{"compound": "L12 TiCo3", "system": "uniaxial [111] strain of +0.8%", "lab value": "unstrained TiCo3 (Pm-3m): volume 11.38 Å³/atom (diffraction)", "method": "EAM (force field)", "mean atomic volume [Å³/atom]": 13}
{"compound": "Mg8 Se1 Te7", "space_group": "Fmm2", "method": "DD-RSH-CAM", "calculated lowest direct band-gap energy E_dir [eV]": 3.530}
{"compound": "In1 O1 Sc2", "space_group": "R-3m", "system": "under 4.5 GPa pressure", "method": "r²SCAN", "density of states N(E) averaged over approximately EF ± 0.2 eV [states/eV per atom]": 0.285, "mean Fermi speed [10⁵ m/s]": 5.150}
{"compound": "Ag1 Cu6 Pt1", "space_group": "P4/mmm", "method": "SevenNet-0 (machine-learned potential)", "incompressibility [GPa]": 135}
{"compound": "Al1 Pd6 Te1", "space_group": "P4/mmm", "method": "PET-OMat-S (machine-learned potential)", "elastic constant C44 [GPa]": 28.88, "Poisson's ratio νH in the Hill approximation": 0.396, "longitudinal sound velocity vl (polycrystalline) [km/s]": 4.010, "transverse sound velocity vt of the polycrystalline aggregate [km/s]": 1.665, "θD^el [K]": 222.9}
{"compound": "Fe5CoNi", "space_group": "Cm", "system": "-1.5% biaxial strain in the (100) plane", "method": "PET-OMat-S (machine-learned potential)", "ΔE vs. the undeformed cell [meV/atom]": 4.215, "direction-averaged in-plane stress σip (positive for tension) [GPa]": -3.903}
{"compound": "hexagonal C40 TiSi2", "system": "uniaxial [1-100] strain of +1.5%", "method": "r²SCAN", "density of states N(E) averaged over approximately EF ± 0.2 eV [states/eV per atom]": 0.374, "ΔE vs. the undeformed cell [meV/atom]": 3.096, "uniaxial stress σ (positive in tension) [GPa]": 4.591}
{"compound": "Ru4 V3 Zn1", "space_group": "R-3m", "method": "PET-OMat-S (machine-learned potential)", "mean atomic volume [Å³/atom]": 14}
{"compound": "Co1 Ni1 Pt2", "space_group": "P-6m2", "method": "EAM (force field)", "remark": "without LO-TO splitting", "maximum zone-center phonon frequency (no LO-TO splitting) [cm-1]": 267}
{"compound": "alpha-Ta5Si3", "space_group": "I4/mcm", "method": "r²SCAN", "incompressibility [GPa]": 224}
{"compound": "BeCu2SnSe4", "space_group": "Aem2", "method": "DFT-LDA", "remark": "doubtful: it includes the strain energy of another functional's geometry", "ΔE vs. I-4 order [meV/atom]": 67.56}
{"compound": "N1 Pu1 Te1", "space_group": "P4/nmm", "system": "biaxially strained by +3% in the (001) plane, cell otherwise fixed", "method": "GGA-PBEsol", "density of states N(E) averaged over approximately EF ± 0.2 eV [states/eV per atom]": 1.775, "spin polarization ratio near the Fermi energy [%]": 71.64, "largest local magnetic moment (spin contribution) [μB]": 4.013, "ΔE vs. the undeformed cell [meV/atom]": 25.30, "direction-averaged in-plane stress σip (positive for tension) [GPa]": 7.007}